Formula & Symmetry & expt. & Method & Remark & Computed band-gap energy [eV] \\
\hline
X2-Sc$_{2}$SiO$_{5}$ & - & - & HSE06 & - & 6.43 \\
trigonal YPtAsO$_{6}$ & P312, trigonal & - & HSE06 & - & 4.24 \\
W2Si3As3S4 & P312 & - & HSE06 & - & 1.60 \\
SrGa2O4 & Pnma & SrGa2O4 (phase not stated): optical gap = 4.7 eV (optical absorption) & HSE06 & - & 4.64 \\
gamma-BiB$_{3}$O$_{6}$ & - & BiB3O6 (C2): band gap = 4.55 eV (single crystal) & r2SCAN & - & 4.03 \\
rhombohedral Ca$_{2}$Pr$_{3}$As$_{4}$Br & R$\bar{3}$m, rhombohedral & - & r2SCAN+rVV10 & 4f levels left out & 0.00 \\
tetragonal La$_{3}$NiIr$_{2}$P$_{3}$ & I4$_{1}$md, tetragonal & - & revTPSS & - & 0.00 \\
Ba12CoHf10NbO36 & R3m & - & HSE06 & - & 3.68 \\
monoclinic BaLaScZrO$_{6}$ & Pc, monoclinic & - & r2SCAN & - & 4.37 \\
monoclinic Bi(IO$_{3}$)(SO$_{4}$) & P2$_{1}$/c, monoclinic & - & r2SCAN+rVV10 & - & 3.40 \\
monoclinic CsHgGaS$_{3}$ & C2/c, monoclinic & - & HSE06 & - & 2.63 \\
α-Mg$_{3}$Sb$_{2}$ & - & band gap = 0.82 eV (0 K) & optB86b-vdW & - & 0.16 \\
triclinic SiAsS & P$\bar{1}$, triclinic & - & HSE06 & - & 1.94 \\
tetragonal BaSrLa$_{2}$O$_{4}$ & P4/mmm, tetragonal & - & r2SCAN & - & 0.00 \\
trigonal Mg$_{3}$WO$_{2}$(OH)$_{2}$S$_{2}$ & P3m1, trigonal & - & DD-r2SCANH with spin-orbit coupling & - & 1.64 \\
rhombohedral HgInPSe & R3m, rhombohedral & - & HSE06 & - & 0.64 \\
monoclinic AgInAl$_{4}$Te$_{8}$ & C2, monoclinic & - & HSE06 & - & 1.23 \\
rhombohedral K$_{2}$Sr$_{6}$Cd$_{7}$Ge$_{39}$ & R3, rhombohedral & - & HSE06 & - & 0.51 \\
cubic Sr$_{3}$W$_{5}$N$_{12}$ & I4$_{1}$32, cubic & - & HSE06 & - & 1.84 \\
orthorhombic ordered SnTe$_{0.5}$S$_{0.5}$ & Pmn2$_{1}$, orthorhombic & - & r2SCAN & - & 0.74 \\
tetragonal ZrSiP & P4/nmm, tetragonal & - & r2SCAN & - & 0.00 \\
NbSbO4 & Pna21 & band gap = 3.1 eV (powder, diffuse reflectance) & HSE06 & - & 3.70 \\
orthorhombic In$_{3}$As$_{2}$P & Cmc2$_{1}$, orthorhombic & In3As2P (alloy, F-43m): band gap = 0.7 eV (0 K, transmission edge and photoluminescence) & r2SCAN+rVV10 & - & 0.49 \\
monoclinic Ca$_{5}$P$_{8}$ & C2/m, monoclinic & - & HSE06 & - & 1.88 \\
rhombohedral SrSnN$_{2}$ & R$\bar{3}$m, rhombohedral & - & HSE06 & - & 2.24 \\
orthorhombic LiGe$_{2}$Br$_{5}$ & Imm2, orthorhombic & - & DD-RSH-CAM with spin-orbit coupling & - & 3.32 \\
tetragonal MnNi$_{8}$ & I4/mmm, tetragonal & - & r2SCAN & - & 0.00 \\
tetragonal Li$_{2}$PbNiO$_{4}$ & P4$_{1}$22, tetragonal & - & r2SCAN+U & - & 1.38 \\
orthorhombic BaNbO$_{2}$N & Pmc2$_{1}$, orthorhombic & BaNbO2N (perovskite, Pm-3m): band gap = 1.7 eV & r2SCANh & - & 2.79 \\
cubic Rb$_{2}$PbUO$_{6}$ & Fm$\bar{3}$m, cubic & - & HSE06 & - & 2.97 \\
tetragonal CdGa$_{6}$As$_{4}$Se$_{4}$ & P$\bar{4}$2m, tetragonal & - & DD-r2SCANH with spin-orbit coupling & - & 1.57 \\
tetragonal Ba$_{2}$AgScO$_{4}$ & P4/mmm, tetragonal & - & r2SCAN & - & 2.32 \\